Calculated properties

According to HSE06@PBE, GaLuO3 (C2/m) has a theoretical smallest direct gap of 4.877 eV.
At the PBEsol level, GeO4Si (Cmmm) (uniaxial [001] strain of +2%) shows a lowest optical phonon at the zone centre (negative if imaginary) of 182.2 cm⁻¹.
According to r2SCAN, β-silver telluride (P21/c) has a volume of 23.0 Å³/atom. In the lab, it shows a volume of 22.58 Å³/atom (295 K, diffraction).
According to SCAN, indium monosulfide (Fm-3m) has an elastic constant C44 of 17.90 GPa.
According to rigid-ion Morse (force field), zirconium silicate (R-3m) has a volume of 23.9 Å³/atom. Measurements on ZrSiO4 (I41/amd) find a volume of 10.95 Å³/atom (diffraction).
According to PBE, HfO6Pb2Ti (R3m) has a mean electron mass of 1.35 m_e.
According to PBEsol, a 2D sheet of SSeSn (remark: doubtful) has an electron affinity of 5.76 eV.
At the PBE level, Na2O (Pn-3m) shows a theoretical band gap of 0.64 eV.